We ran GGA-PBEsol on Co5Ru [No. 38] ((100)-plane biaxial strain: -3%) and found that its volume is 10.4 Å³ per atom.

We ran PET-OMat-S (machine-learned potential) on FeNi [No. 187] and found that its volume is 11.2 Å³ per atom. In experiments on FeNi (P4/mmm), the volume is 11.49 Å³/atom (diffraction).

We ran SevenNet-0 (machine-learned potential) on sodium tetrafluoroscandate [No. 166] and found that its volume is 12.7 Å³ per atom. Measurements on NaScF4 (P31) find a volume of 12.50 Å³/atom (293 K, diffraction).

We ran GGA-PBEsol on PtNiTe2 [R3m] (+0.8% biaxial strain in the (0001) plane) and found that its volume is 20.8 Å³ per atom.

When NiPt3Si4 [No. 6] ((010)-plane biaxial strain: +1%) is calculated with PET-OMat-S (machine-learned potential), the volume is 14.6 Å³ per atom.

We ran PET-MAD-S 1.6 (machine-learned potential) on SnPF [No. 187] and found that its volume is 16.6 Å³ per atom.

When MoVSi [No. 189] (P = 3 GPa) is calculated with vdW-DF-cx, the volume is 13.8 Å³ per atom.

We ran GGA-PBEsol on half-Heusler MgCuSb [F-43m] and found that its volume is 19.5 Å³ per atom. Experiment gives MgCuSb (F-43m) a volume of 19.55 Å³/atom (diffraction).

When NbSiC2 [No. 156] is calculated with GGA-PBEsol, the volume is 12.1 Å³ per atom.

We ran r²SCAN+D3(BJ) on W4SSe6Te [No. 8] ((100)-plane biaxial strain: -1.5%) and found that its volume is 20.4 Å³ per atom.

When klockmannite CuSe [P63/mmc] (+2% biaxial strain in the (0001) plane) is calculated with PET-MAD-S 1.6 (machine-learned potential), the volume is 20.5 Å³ per atom. Measurements on unstrained CuSe (P63/mmc) find a volume of 19.31 Å³/atom (diffraction).

We ran GGA-PBEsol on AgNi2Sb [R-3m] (at 4.5 GPa) and found that its volume is 14.2 Å³ per atom.